Simulation summary

Within HSE06 hybrid DFT, a cesium substitutional on rubidium (CsRb) in rubidium barium rhodium fluoride RbBaRhF6 (F-43m, #216) (1-in-4 replacement) is found to have a theoretical maximum bandgap in the neighbourhood of the Fermi energy of 4.637 eV and a theoretical gap between the highest occupied and lowest unoccupied levels of 4.637 eV.
Bi2InO4F (C2/m, #12) was studied in HSE06 hybrid DFT, where its theoretical maximum bandgap in the neighbourhood of the Fermi energy equals 3.462 eV and its theoretical gap between the highest occupied and lowest unoccupied levels equals 3.462 eV.
A neutral vacant zinc site (VZn) in ordered ZnGa1.5Al0.5O4 (R-3m, #166) (cell size N_atoms = 28) was studied in r2SCAN meta-GGA, where its theoretical maximum bandgap in the neighbourhood of the Fermi energy equals 2.920 eV and its theoretical gap between the highest occupied and lowest unoccupied levels equals 0.171 eV.
Within PBE0, an antimony substitutional on selenium (SbSe) (site 3 of 3) in ordered PbS0.625Se0.375 (Cm, #8) (dopant: Sb, 16.7%) (remark: doubtful: differences from other cells or methods may come from unequal k-meshes, smearings or other settings) is found to have a theoretical maximum bandgap in the neighbourhood of the Fermi energy of 0.685 eV.
ordered Y3Sc0.5Al0.5N4 (P2/m, #10) was studied in HISS+SOC, where its theoretical maximum bandgap in the neighbourhood of the Fermi energy equals 1.672 eV and its theoretical gap between the highest occupied and lowest unoccupied levels equals 1.672 eV.
InAl2BP4 (C2, #5) was studied in PBE0, where its theoretical maximum bandgap in the neighbourhood of the Fermi energy equals 1.897 eV and its theoretical gap between the highest occupied and lowest unoccupied levels equals 1.897 eV.
A tin substitutional on tantalum (SnTa) in β-Li3TaO4 (1-in-4 replacement) was studied in HSE06 hybrid DFT, where its theoretical maximum bandgap in the neighbourhood of the Fermi energy equals 4.685 eV, its theoretical gap between the highest occupied and lowest unoccupied levels equals 0.633 eV, its total spin moment m_s of the cell equals 1 μ_B and its largest on-site spin moment equals 0.473 μ_B. As measured, undoped Li3TaO4 (C2/c) has a smallest direct gap of 4.85 eV (diffuse reflectance).
Within HSE06 hybrid DFT, Mg15PTe16 (R3m, #160) is found to have a theoretical maximum bandgap in the neighbourhood of the Fermi energy of 1.310 eV, a theoretical gap between the highest occupied and lowest unoccupied levels of 1.310 eV and a largest on-site spin moment of 0.486 μ_B.
RbK2SbBr6 (R3, #146) was studied in r²SCANh, where its theoretical maximum bandgap in the neighbourhood of the Fermi energy equals 4.013 eV and its theoretical gap between the highest occupied and lowest unoccupied levels equals 4.013 eV.
Within HSE06 hybrid DFT, ordered W0.25Mo0.75S1.5Te0.5 (Pm, #6) is found to have a theoretical maximum bandgap in the neighbourhood of the Fermi energy of 1.264 eV and a theoretical gap between the highest occupied and lowest unoccupied levels of 1.264 eV.
Within HSE06 hybrid DFT, an arsenic substitutional on nitrogen (AsN) (site 8 of 8) in yttrium scandium nitride YScN2 (R3m, #160) (1-in-24 replacement) is found to have a theoretical maximum bandgap in the neighbourhood of the Fermi energy of 0.705 eV and a theoretical gap between the highest occupied and lowest unoccupied levels of 0.705 eV.
the lanthanum lutetium oxide LaLuO3 (R-3, #148) was studied in PBE0-1/3, where its theoretical maximum bandgap in the neighbourhood of the Fermi energy equals 6.919 eV and its theoretical gap between the highest occupied and lowest unoccupied levels equals 6.919 eV. As measured, LaLuO3 (Pnma) has an optical gap of 5.6 eV (at an unstated temperature, on a single crystal).
A cadmium substitutional on copper (CdCu) in copper indium telluride CuInTe2 (Pmn21, #31) (1-in-8 replacement) was studied in HSE06 hybrid DFT, where its theoretical maximum bandgap in the neighbourhood of the Fermi energy equals 0.317 eV and its theoretical gap between the highest occupied and lowest unoccupied levels equals 0.000 eV. In the lab, undoped CuInTe2 (I-42d) shows a band gap of 0.95 eV.
Within HISS+SOC, Pb substituting for Ca in cubic CaSiO3 perovskite (Pm-3m) (25% Pb) is found to have a theoretical maximum bandgap in the neighbourhood of the Fermi energy of 6.174 eV and a theoretical gap between the highest occupied and lowest unoccupied levels of 6.174 eV.
CdGeTeO6 (P312, #149) was studied in BEEF-vdW, where its theoretical maximum bandgap in the neighbourhood of the Fermi energy equals 2.291 eV and its theoretical gap between the highest occupied and lowest unoccupied levels equals 2.291 eV.
Within r2SCAN meta-GGA, ordered Cd0.2Hg0.2Zn0.6Te (P1, #1) is found to have a theoretical maximum bandgap in the neighbourhood of the Fermi energy of 1.020 eV and a theoretical gap between the highest occupied and lowest unoccupied levels of 1.020 eV.